K3MgCuBiO6 (C2); r²SCAN+rVV10 (remark: doubtful); reciprocal of the direction-averaged inverse hole effective mass: 6.081 mₑ
NbPt$_2$ (No. 71), +4.5% [100]/[001] shear strain; BLYP; calculated band-gap energy: 0.00 eV
Pb$_2$Sb$_2$STe$_4$ (No. 160); LDA (remark: doubtful: it includes the strain energy of another functional's geometry); E$_{form}$: -0.20 eV/atom
MgCd4Te5 (I-4m2); WC; E$_{form}$: -0.41 eV/atom
magnesium telluride (MgTe) (No. 160), pressure: 1 GPa; r²SCAN; cell volume per atom: 32.9 Å³/atom [observed: MgTe (P63mc) at ambient pressure: volume 32.42 Å³/atom (diffraction)]
Co$_8$Al$_3$C (No. 89), lattice parameters set to W$_8$Al$_3$C values; PBEsol+DMFT; calculated band-gap energy: 0.00 eV
AlSBr (No. 156); HSE06+BSE; lowest direct exciton binding energy: 0.700 eV; energy of the lowest optically active exciton: 4.159 eV; refractive index at 589 nm including excitonic effects: 2.330
TiZn$_2$ (No. 164), lattice parameters set to ScZn$_2$ values; PBEsol; D(E) averaged from about 0.2 eV below to about 0.2 eV above E$_F$: 0.692 states/eV per atom; polarization-averaged intraband plasma energy: 2.700 eV; ħω_p,ab: 2.856 eV; c-axis Drude plasma frequency: 2.357 eV; orientation-averaged ρλ product: 18.74 10⁻¹⁶ Ω m²; (ρλ)_ab: 16.92 10⁻¹⁶ Ω m²
MoCu$_3$ (No. 221), lattice parameters set to MoZn$_3$ values; PBEsol; D(E) averaged from about 0.2 eV below to about 0.2 eV above E$_F$: 1.725 states/eV per atom; average Fermi velocity: 1.687 10⁵ m/s; spin polarisation in the vicinity of the Fermi level: -49.58 %; highest spin magnetic moment among all atomic sites: 0.945 μB
HfV$_5$ (No. 65), lattice parameters set to NbV$_5$ values; AM05; D(E) averaged from about 0.2 eV below to about 0.2 eV above E$_F$: 1.654 states/eV per atom
SrMg2InSn (I4mm); r²SCAN; lowest zone-centre optic mode frequency (negative when imaginary): 73.11 1/cm
Pb2CrO4 (I4/mmm); PBEsol; D(E) averaged from about 0.2 eV below to about 0.2 eV above E$_F$: 0.398 states/eV per atom; spin polarisation in the vicinity of the Fermi level: 97.26 %; highest spin magnetic moment among all atomic sites: 1.716 μB
InGa$_2$Al$_2$As$_5$ (No. 44); PET-MAD-S 1.6 (machine-learned potential); bulk modulus B$_0$: 64 GPa
Sn$_2$TiO$_4$ (No. 164); CAM-B3LYP; bulk modulus B$_0$: 77 GPa
Mg2InNbO6 (R3); HSE06; calculated direct gap E$_g$,dir: 5.122 eV; reciprocal of the direction-averaged inverse hole effective mass: 1.686 mₑ
Zr2GaAl3 (R-3m); PET-MAD-S 1.6 (machine-learned potential); cell volume per atom: 17.2 Å³/atom
BaAg2GeSSe3 (P1), +1% uniaxial strain along [100]; PET-OMat-S (machine-learned potential); cell volume per atom: 27.3 Å³/atom
gallium(III) selenide (Ga$_2$Se$_3$) (No. 8); r²SCAN; cell volume per atom: 27.9 Å³/atom [observed: Ga2Se3 (Cc): volume 24.56 Å³/atom (diffraction)]
MnBeGeSiAs4 (I-4); BLYP (remark: doubtful: it includes the strain energy of another functional's geometry); mixing enthalpy with respect to I-4 Be$_2$GeSiAs$_4$ and I-4 Mn$_2$GeSiAs$_4$: 23.77 meV per atom
AgIn2 (Fm-3m); PET-OMAD-S (machine-learned potential) (remark: without LO-TO splitting); highest phonon wavenumber at q = 0 (without LO–TO splitting): 127 1/cm
In$_4$BPSb$_4$ (No. 160); SevenNet-l3i5 (machine-learned potential) (remark: without LO-TO splitting); highest phonon wavenumber at q = 0 (without LO–TO splitting): 403 1/cm
Sc$_4$PSb$_3$ (No. 65); r²SCAN; bulk modulus B$_0$: 77 GPa
TaMnRh$_2$ (No. 123); PET-OMat-S (machine-learned potential); highest zone-center phonon frequency of the computed cell: 258.6 1/cm
YScV$_2$O$_8$ (No. 119); SG4; cell volume per atom: 12.4 Å³/atom
Bi$_4$Te$_3$S$_3$ (No. 31); HSE06+D3(BJ); mixing enthalpy with respect to Pnma Bi$_2$S$_3$ and Pnma Bi$_2$Te$_3$: 65.14 meV per atom
FrCoF$_6$ (No. 148), lattice parameters set to FrRhF$_6$ values; r²SCAN+rVV10; total magnetic moment per atom: 0.25 Bohr magnetons per atom
SrPdH4 (Immm), +3% shear strain between [001] and [100]; r²SCAN+rVV10; energy difference ΔE with respect to the unstrained lattice: 0.388 meV per atom; shear stress σ$_s$: 0.341 GPa
Y$_3$InS$_6$ (No. 146); MS1; conduction-band effective mass: 0.94 mₑ
Sr2SiGeO6 (P21); r²SCAN; calculated direct gap E$_g$,dir: 4.839 eV
Cd$_3$ZnTe$_3$S (No. 25), uniaxial strain ε = +2% along [001]; HSE06; calculated direct gap E$_g$,dir: 1.219 eV; energy difference ΔE with respect to the unstrained lattice: 1.150 meV per atom; uniaxial normal stress (compression negative): 0.612 GPa
Ag$_2$InGaTe$_4$ (No. 82); rev-vdW-DF2; cell volume per atom: 33.4 Å³/atom
TaPt$_2$S$_2$Se$_4$ (No. 156); PET-OMat-S (machine-learned potential) (remark: doubtful: it includes the strain energy of another functional's geometry); E$_{form}$: -0.52 eV/atom